Simulation summary

When Cu2 Mg1 Si1 Te4 (No. 7) is calculated with r²SCAN+rVV10, the volume per atom is 27.4 Å³ per atom.

We ran r²SCAN+rVV10 on calcium metaborate(I) and found that its volume per atom is 10.8 Å³ per atom. Experiment gives it a volume of 10.98 Å³/atom (diffraction).

When Ag6 Ba5 C32 (No. 12) is calculated with r²SCAN+rVV10, the E_f is -0.11 eV atom⁻¹.

When the (21-31) face of Ba4 Ce3 Hf1 O12 (No. 167) is calculated with r2SCAN meta-GGA, the specific surface energy is 1.03 J/m².

We ran r2SCAN meta-GGA on Hf5 In1 La3 S10 Se3 (No. 12) and found that its bulk modulus K is 47 GPa.

We ran r²SCAN+U on Hf1 O30 V11 (No. 6) (remark: the magnetic order is undecided) and found that its site magnetic moment (max.) is 0.75 Bohr magnetons, its saturation magnetisation μ_0M_s is 0.02 T and its energy of the lowest non-ferromagnetic order relative to the ferromagnetic state is 0.0 meV per magnetic atom.

When Sn1 Te17 Zr9 (No. 156) is calculated with r2SCAN meta-GGA, the E_f is -0.97 eV atom⁻¹.

When an interstitial He atom (He(i)) in N1 Th2 (No. 166) is calculated with r2SCAN meta-GGA, the interstitial helium binding energy is -1.48 eV, the volume occupied by a single inserted He atom is 8.3 Å^3 and the change in total magnetic moment of the cell on adding one He atom is -0.05 Bohr magnetons.

We ran r2SCAN meta-GGA on tetragonal zircon bismuth vanadate (No. 141) and found that its E_f is -2.12 eV atom⁻¹.

We ran r²SCAN+U+rVV10 on O13 Sr2 Ti6 (No. 12) and found that its density is 4.32 g cm⁻³ and its energy relative to the most stable decomposition products is 25 meV/atom.

When Ba4 O12 Sr3 (No. 12) is calculated with HSE06 hybrid DFT, the E_f is -2.00 eV atom⁻¹.

We ran r²SCAN+U on Cu2 Mo4 O16 Sr3 (No. 81) and found that its volume per atom is 14.1 Å³ per atom.

When Ca6 Ge1 O8 (No. 225) is calculated with HSE06 hybrid DFT, the calculated E_gap is 4.36 eV.

We ran r2SCAN meta-GGA on Cu3 Pt4 Sb1 (No. 166) and found that its density is 15.33 g cm⁻³, its energy relative to the most stable decomposition products is 115 meV/atom, its cohesive energy is 4.74 eV atom⁻¹ and its electronic density of states at the Fermi level N(EF) is 0.60 per eV per atom.

We ran r²SCAN+rVV10 on Rb1 Rh2 Sb2 (No. 139) and found that its E_f is -0.53 eV atom⁻¹.

When Gd1 Li1 Mg2 Mo6 O16 (No. 156) is calculated with r²SCAN+U, the site magnetic moment (max.) is 6.84 Bohr magnetons, the saturation magnetisation μ_0M_s is 0.00 T and the energy of the lowest non-ferromagnetic order relative to the ferromagnetic state is -28 meV per magnetic atom.